Simulation summary

In experiments on GeO2 (rutile, P42/mnm), the band gap is 4.68 eV (10 K, optical absorption). GeO₂ [C2] was studied in HSE06@PBE, where its computed minimum vertical band gap equals 5.386 eV. Li₂TiWO₆ [P4/m] was studied in HSE06, where its computed minimum vertical band gap equals 3.246 eV. Experiment gives SiO2 (P42/mnm) an optical gap of 8.75 eV (single crystal, 290 K, optical absorption threshold). Within PBEsol, fluorite-type SiO2 [Fm-3m] is found to have a computed minimum vertical band gap of 1.867 eV. Within HSE06, Pb₃SnSe₄ [P4/mmm] (ε_[110] = +1.6%, uniaxial) is found to have a computed minimum vertical band gap of 0.418 eV. Within PBE+D3(BJ), GaIn3O6 [Pm] is found to have a computed minimum vertical band gap of 1.179 eV. SnGeS₂ [Cmc2₁] was studied in HSE06@PBE, where its computed minimum vertical band gap equals 1.574 eV. S [P3₁21] was studied in HSE06, where its computed minimum vertical band gap equals 2.824 eV. Experiment gives SiC (F-43m) a smallest direct gap of 6.0 eV (cubic, 300 K). Within GW (G0W0 from PBE), 3C-SiC [F4̄3m] is found to have a computed minimum vertical band gap of 5.592 eV. Li₂BiCl₅ [I4/m] was studied in LDA, where its computed minimum vertical band gap equals 2.104 eV. In the lab, unstrained CdGa2Se4 (I-4) shows a smallest direct gap of 2.43 eV (optical absorption). CdGa₂Se₄ [I4̄] (constrained to the CdGa₂S₄ lattice) was studied in HSE06@PBE, where its computed minimum vertical band gap equals 2.450 eV. Within PBE0@PBE, BaPb₂As₂O₈ [P1] ((010)-plane biaxial strain: -2%) is found to have a computed minimum vertical band gap of 5.864 eV. Within GW (G0W0 from PBE), WMoSe₂Te₂ [P3m1] (+4.5% shear, axes [112̄0] and [0001]) is found to have a computed minimum vertical band gap of 1.563 eV. CaMgAsI [Pmm2] was studied in PBE+SOC, where its computed minimum vertical band gap equals 1.374 eV. Cs₂SnF₆ [P3̄m1] was studied in HSE06@PBE, where its computed minimum vertical band gap equals 7.912 eV. TaNbO5 [Pm] (-1% biaxial strain in the (010) plane) was studied in HSE06@PBE, where its computed minimum vertical band gap equals 4.142 eV. orthorhombic LiTiPO₅ was studied in r2SCAN+D3(BJ)-ATM, where its computed minimum vertical band gap equals 3.846 eV. Ba4CaSn5O15 [P4/mmm] was studied in HSE06@PBE, where its computed minimum vertical band gap equals 3.216 eV. BiAsO₄ [I4₁/a] ((001)-plane biaxial strain: +1%) was studied in AM05, where its computed minimum vertical band gap equals 2.667 eV. SnGe₃SSe₃ [Pm] (+3.6% strain along [010], no Poisson relaxation) was studied in HSE06@PBE, where its computed minimum vertical band gap equals 1.329 eV. Within HSE06@PBE, BaCaF4 [P4/mmm] is found to have a computed minimum vertical band gap of 8.603 eV. Pb₄GeSeTe₄ [R3m] was studied in PBE0, where its computed minimum vertical band gap equals 1.311 eV. When unstrained Se (P3221) is measured, the smallest direct gap is 1.95 eV (at an unstated temperature). Within HSE06, Se [P3₁21] ((0001)-plane biaxial strain: -2%) is found to have a computed minimum vertical band gap of 0.923 eV. Bi2CdS4 [I-42d] (at 4 GPa) was studied in PBE, where its computed minimum vertical band gap equals 1.404 eV. When unstrained Ta2O5 (Amm2) is measured, the band gap is 4.0 eV (powder, diffuse reflectance). Ta₂O₅ [Pbam] ((010)-plane biaxial strain: -1.2%) was studied in HSE06@PBE, where its computed minimum vertical band gap equals 4.935 eV. Na₂TaNbO₆ [R3̄] (ε_[0001] = -1%, uniaxial) was studied in r2SCAN+rVV10, where its computed minimum vertical band gap equals 2.699 eV. Within HSE06, HfTiS4 [P-3m1] (-2% biaxial strain in the (0001) plane) is found to have a computed minimum vertical band gap of 1.214 eV. Within PBE+D4, InGaAl₂O₆ [Cm] ((100)-plane biaxial strain: -1.5%) is found to have a computed minimum vertical band gap of 2.680 eV. PbZrO3 [Cmcm] was studied in PBE, where its computed minimum vertical band gap equals 2.161 eV. Within HSE06@PBE, YGaAlN₃ [Cm] (ε_[001] = +0.75%, uniaxial) is found to have a computed minimum vertical band gap of 3.934 eV. Experimentally, unstrained CaS (Fm-3m) has a smallest direct gap of 5.3 eV. CaS [Fm3̄m] (constrained to the CaSe lattice) was studied in HSE06@PBE, where its computed minimum vertical band gap equals 4.591 eV. Within PBE0@PBE, Mg4HfSnO8 [P2/m] is found to have a computed minimum vertical band gap of 6.043 eV. Within MS2, Ba₄PbO₅ [I4/mmm] is found to have a computed minimum vertical band gap of 1.144 eV.